PBE gives orthorhombic Ni₃Sb (uniaxially strained by +2% along [001], zero transverse strain) a mean distance to the nearest neighbour of 2.617 Å, a shortest distance from Ni to its first shell of neighbours of 2.614 Å and a longest distance from Ni to its first shell of neighbours of 2.730 Å.
Experimentally, NaH (Fm-3m) has a formation enthalpy of -56 kJ/mol (298 K, calorimetry). PBEsol gives sodium hydride [Fm3̄m] a formation energy of -0.22 eV/atom.
PBE predicts that BaAl₂HfO₆ [R32] has a computed smallest direct gap of 3.260 eV.
r²SCAN gives In3B3P5As [P3m1] a density of states within about 0.4 eV of the Fermi level of 0.089 states/eV per atom.
Experiment gives CdSnF6 (R-3) a = 5.37, c = 14.47 Å (diffraction). PBE gives CdSnF₆ [R3̄] a density of 4.295 g/cm³, a mean distance to the nearest neighbour of 2.037 Å, a lattice constant a of 5.580 Å, a lattice constant c of 14.85 Å and a mean distance from the Cd site to its 6 nearest neighbours of 2.261 Å.
GW (G₀W₀@PBE) predicts that Al2PSb [R3m] (-1.5% biaxial strain in the (10-10) plane) has a computed smallest direct gap of 1.110 eV.
GFN1-xTB (tight binding) gives GeSi₅N₈ [I4̄] (+1.6% biaxial strain parallel to (001)) an energy relative to the unstrained cell of 5.006 meV/atom and a mean in-plane stress, positive in tension of 4.695 GPa.
r²SCAN predicts that ζ-dimanganese nitride [Pbcn] has a computed band gap of 0.00 eV.
PBEsol gives Sc₃Y₂N₅ [R3̄m] a bulk modulus of 191 GPa.
PBE predicts that CoAuAl₆ [P6̄m2] has a volume of 16.0 Å³/atom.
PBEsol predicts that Nb₂TaN₃ [C2/m] has a mean distance from the Ta site to its 6 nearest neighbours of 2.181 Å.
PET-OMat-S (machine-learned potential) gives InGaPSb [R3m] a volume of 28.1 Å³/atom.
PBEsol predicts that Fe₆PtPd [P4/mmm] has a volume of 12.4 Å³/atom.
LDA predicts that a 2D form of Hf₂TiSe₆ (uniaxial strain of -2% in the sheet plane, transverse to the shortest primitive vector) (remark: doubtful) has a density of states within about 0.2 eV of the Fermi level of 0.171 states/eV per atom.
PBE+U predicts that Tb₂CrMnO₆ [P2₁/c] has a volume of 11.6 Å³/atom.
rev-vdW-DF2 predicts that ZrMoSe₄ [P2/m] has a formation energy of -0.84 eV/atom.